First-principles data

Formula & Symmetry & System & Method & Remark & Result & measured \\
\hline
MnCo3Al2 & #164 & - & r2SCAN & - & V/N 11 A^3/atom & - \\
Fe2Pd3Ni & #12 & - & optB88-vdW & - & mean density of states in a window of roughly ±0.2 eV centred on E_F 0.928 states/eV per atom; spin polarisation of the electronic states near the Fermi level -68.98 %; largest local magnetic moment (spin contribution) 2.957 μ_B & - \\
gamma-TeO2 & P212121 & -2% uniaxial strain along [001] & HSE06+BSE & - & reflectance at 589 nm 16.47 %; refractive index at a wavelength of 589 nm 2.366 & unstrained TeO2 (phase not stated): refractive index = 2.26 (at 633 nm, circularly polarised light) \\
TiNbNi2Cd2 & #164 & - & PBEsol & - & mean density of states in a window of roughly ±0.2 eV centred on E_F 0.522 states/eV per atom & - \\
ZrGeO4 & #141 & - & r2SCAN & - & average electron effective mass 0.63 m_0 & - \\
Ti2NbWC3 & #8 & - & PET-MAD-S 1.6 (machine-learned potential) & - & V/N 12 A^3/atom & - \\
La2MnAlO6 & #123 & - & HSE06 & - & largest local magnetic moment (spin contribution) 3.557 μ_B & - \\
MgAlInGeO6 & #146 & - & LDA & - & calculated smallest direct gap 3.296 eV & - \\
TiW4 & #87 & - & PET-OMat-S (machine-learned potential) & - & incompressibility 249 GPa & - \\
ZrMnIrSn & #216 & cell parameters taken from TiMnIrSn & SCAN & - & net spin moment 0.0 μB/atom & - \\
FeS2I & C2/m & +4.5% biaxial strain in the (001) plane, other dimensions held & PBEsol & doubtful & strain energy E_s 42.73 meV/atom & - \\
2H-TaS2 & - & - & r2SCAN+D3(BJ) & - & V/N 20 A^3/atom & volume = 19.18 Å³/atom (diffraction) \\
C10H2CuF12O4 & P-1 & at 1 GPa & r2SCAN+D3(BJ) & - & min. optical phonon freq. at Γ (imag. as negative) 33.68 cm-1 & - \\
Ba2CuSi2O7 & #113 & at 6 gigapascals & SevenNet-l3i5 (machine-learned potential) & - & V/N 15 A^3/atom & Ba2CuSi2O7 (P-421m) at ambient pressure: volume = 15.19 Å³/atom (diffraction) \\
AsAl3N3Sb & #8 & - & HSE06 & - & calculated electronic band gap 0.0 eV & - \\
Ta2TiVO8 & #65 & - & HSE06 & - & V/N 11 A^3/atom & - \\
HfMnC & #189 & - & r2SCAN & - & unit-cell parameter a 6.108 Å; length of lattice vector c 3.081 Å; theoretical density 12.28 g/cc; average nearest-neighbour interatomic distance 2.276 Å; minimum first-shell coordination distance d_min of Mn 2.125 Å; maximum first-shell bond length around manganese 2.659 Å & - \\
TlPtPO6 & P312 & on the lattice of TlPtAsO6 & PBEsol & - & calculated electronic band gap 0.0 eV & - \\
Li8AgAuBr6 & #71 & - & PBEsol & - & V/N 20 A^3/atom & - \\
Au5Al3 & #65 & - & SCAN+rVV10 & - & mean density of states in a window of roughly ±0.2 eV centred on E_F 0.220 states/eV per atom & - \\
TiMo2Cu & #99 & - & r2SCAN & - & mean density of states in a window of roughly ±0.2 eV centred on E_F 0.897 states/eV per atom; Fermi-surface average of v_F 2.537 10⁵ m/s & - \\
Zr2Co2Ni & #71 & - & MACE-MPA-0 (machine-learned potential) & - & V/N 15 A^3/atom & - \\
TiZnAl & #194 & - & MACE-MPA-0 (machine-learned potential) & - & shear modulus (VRH average) 90.86 GPa; modulus of elasticity (Hill average) 216.4 GPa; elastic stiffness constant C11 253.2 GPa; elastic stiffness constant C12 54.78 GPa; elastic stiffness constant C13 66.66 GPa; elastic stiffness constant C33 177.2 GPa & - \\
InGa3Al2N6 & #21 & -3% (001) biaxial strain, out-of-plane dimension fixed & r2SCAN & - & static dielectric constant ε_0 9 & - \\
Zr4SiN5 & R-3m & at 6 GPa & PBEsol & - & V/N 11 A^3/atom & - \\
HAlSeO5 & #15 & - & PBEsol+D3(BJ) & - & average electron effective mass 0.50 m_0 & - \\
TiNi2Zn & #123 & - & LDA & - & mean density of states in a window of roughly ±0.2 eV centred on E_F 0.856 states/eV per atom; Fermi-surface average of v_F 2.792 10⁵ m/s & - \\
BaSr3Pt4Te4 & #12 & +1% uniaxial deformation along [010] & PBEsol & - & strain energy E_s 0.669 meV/atom; uniaxial stress (tension positive) 0.874 GPa & - \\
LiNCO & #160 & - & PBEsol & - & V/N 11 A^3/atom & - \\
Ge3Sn3Si2 & #8 & biaxially strained by +1% in the (001) plane & MACE-MPA-0 (machine-learned potential) & - & strain energy E_s 1.151 meV/atom; mean in-plane normal stress in the tension-positive convention 0.686 GPa & - \\
Pb3STeSe & #12 & biaxially strained by -1.2% in the (100) plane & r2SCANh & - & calculated smallest direct gap 1.075 eV; strain energy E_s 1.839 meV/atom; mean in-plane normal stress in the tension-positive convention -0.827 GPa & - \\
Co3Pt2PdNi2 & Pmmm & +2.4% uniaxial strain along [001], other dimensions held & rSCAN & - & net spin moment 1.1 μB/atom & - \\